According to r2SCAN, Cd5 Pb1 S3 Se3 in P3m1 has an orientationally averaged effective hole mass (harmonic average) of 0.461 m₀.

At the LDA level, Cd3 Hg3 S4 Te2 in P3m1 (remark: doubtful: it includes the strain energy of another functional's geometry) shows a heat of formation of -0.3 eV atom⁻¹.

At the EAM (force field) level, Cu5 Ni1 Pt2 in C2/m shows an atomic volume of 12 A^3/atom.

At the r2SCAN level, Mn1 Na2 O4 Rb1 in I-4 (on the lattice of RbNa2ReO4) shows a calculated E_gap of 1.6 eV.

According to SevenNet-l3i5 (machine-learned potential), MgSc2Sn2 in P4/mbm (remark: without LO-TO splitting) has a maximum zone-center phonon frequency (no LO-TO splitting) of 224 cm-1.

According to PBEsol, MnBi2O6 in P-31m (remark: not the ground state; without LO-TO splitting) has a maximum zone-center phonon frequency (no LO-TO splitting) of 499 cm-1.

At the ωB97X level, Ba2 S5 Sn1 Sr2 in P1 (P1 order with 50% unlike pairs) (remark: doubtful: it includes the strain energy of another functional's geometry) shows an E − E(Cm ordering) of -17.23 meV atom⁻¹.

According to WC, In3 La2 S6 Y1 in C2/m (+0.75% biaxial strain in the (010) plane) has a calculated E_gap of 1.3 eV.

According to HSE06, Co1 Ir1 La1 in Imma (at 20 GPa) (remark: without LO-TO splitting) has a maximum zone-center phonon frequency (no LO-TO splitting) of 290 cm-1.

According to GLLB-SC, GaAl2P3 in P3m1 (+1.6% uniaxial strain along [0001], other dimensions held) has a calculated smallest direct gap of 3.236 eV.

At the r2SCAN level, Al5 Cu3 Ni1 Ru1 in P4mm shows a D_calc of 6.306 g/cm3, a nearest-neighbor distance averaged over all atoms of 2.534 angstrom, a lattice parameter a of 2.980 angstrom, a lattice parameter c of 14.39 angstrom and an average Ru-site bond length (14 nearest neighbors) of 2.712 angstrom.

According to HSE06, Ba2 Cd4 Ge1 O14 Si3 in Pm (on the lattice of Ba2Zn4Si3GeO14) has a calculated smallest direct gap of 4.136 eV.

At the PBEsol level, Pb2HgSSe2 in Cmc21 shows a Hill shear modulus of 18.23 GPa, an E_VRH of 46.97 GPa, a Poisson's ratio from the Hill-averaged bulk and shear moduli of 0.289, a polycrystalline longitudinal elastic wave velocity v_l of 2.732 km s⁻¹ and an aggregate shear-wave velocity V_S of 1.489 km s⁻¹.

At the SCAN+rVV10 level, C2 Hf2 Ti1 W3 in P3m1 (+2.25% biaxial strain in the (0001) plane) shows a DOS near E_F (about ±0.2 eV) of 0.913 states/eV per atom.

At the PET-OMAD-S+D3(BJ) (machine-learned potential) level, K1 Sc1 Se2 in P3m1 shows an atomic volume of 26 A^3/atom.

According to HSE06, 2H β-CuCNS has a calculated E_gap of 3.5 eV. When it is measured, the band gap is 3.6 eV.

At the MS-B86bl level, Co3 Ru5 in Im-3m (remark: doubtful: it includes the strain energy of another functional's geometry) shows a heat of formation of 0.4 eV atom⁻¹.

At the MGGAC level, IrPt4Ag3 in P3m1 (+1.5% biaxial strain in the (0001) plane) (remark: doubtful) shows a magnetic moment per atom of 0.2 μB/atom.

According to r2SCAN, Mg1 P2 Tl2 in P6₃/mmc has a D_calc of 6.809 g/cm3, a nearest-neighbor distance averaged over all atoms of 2.707 angstrom, a lattice parameter a of 4.024 angstrom, a lattice parameter c of 17.22 angstrom and an average Tl-site bond length (4 nearest neighbors) of 2.746 angstrom.

At the HSE06+D3 level, C₆H₄N₂O in P2₁/c (at 2 GPa) shows a lattice parameter a of 7.552 angstrom, a lattice constant b of 5.840 angstrom, a lattice parameter c of 11.07 angstrom, a D_calc of 1.634 g/cm3, a nearest-neighbor distance averaged over all atoms of 1.146 angstrom and a d_min(O–first shell) of 1.285 angstrom. Experiment gives C6H4N2O (P21/c) a = 7.874, b = 6.058, c = 11.628 Å (single crystal, 295 K, single-crystal X-ray diffraction, on the paper's own axes).

At the HSE06 level, Co6 Ni1 Pt1 in C2/m (+1.2% uniaxial strain along [100]) shows a magnetic moment per atom of 1.6 μB/atom.

According to PBEsol, Sb2 W1 in Pnnm has a DOS near E_F (about ±0.2 eV) of 0.795 states/eV per atom.

According to PET-MAD-S 1.6 (machine-learned potential), F6 In1 Y1 in R-3 has an atomic volume of 18 A^3/atom.

According to PET-OMat-S (machine-learned potential), La1 Ni1 O3 in Imma (-4.5% biaxial strain in the (001) plane, other dimensions held) has a strain energy of 54.16 meV atom⁻¹ and a mean in-plane stress σ_∥ (positive = tensile) of -18.62 GPa.

According to EAM (force field), Co4 Cu1 Ta1 in F-43m (+4.5% biaxial strain in the (001) plane) has an atomic volume of 13 A^3/atom.

At the r2SCAN level, Pb3Ge5Se2Te6 in Cm (+0.5% uniaxial strain along [100]) shows an atomic volume of 30 A^3/atom.

According to AM05, Zr6SiAs2 in P-62m (remark: doubtful: it includes the strain energy of another functional's geometry) has a heat of formation of -0.9 eV atom⁻¹.

At the PBEsol level, BaLaNS in Pca21 shows an atomic volume of 27 A^3/atom.

At the PET-OMAD-S (machine-learned potential) level, Al4 S1 Se5 in C2/m (remark: without LO-TO splitting) shows a maximum zone-center phonon frequency (no LO-TO splitting) of 404 cm-1.

At the MACE-MPA-0 (machine-learned potential) level, Cd1 Cu2 Ge1 Se2 Te2 in C2 shows a lowest zone-center optical phonon frequency (negative if imaginary) of 45.47 cm-1.

At the r2SCAN level, Ca4HgPb2 in R-3m shows a Hill shear modulus of 24.51 GPa, an E_VRH of 59.42 GPa, a C11 of 67.49 GPa, a C12 of 18.20 GPa, a C13 of 18.12 GPa and a C33 of 65.84 GPa.

According to r2SCAN, Hf2Pd3Au4 in C2/m (+0.8% uniaxial strain along [010]) has a largest Pd–ligand distance in the first coordination shell of 2.985 angstrom and an average transverse strain of -0.329 %.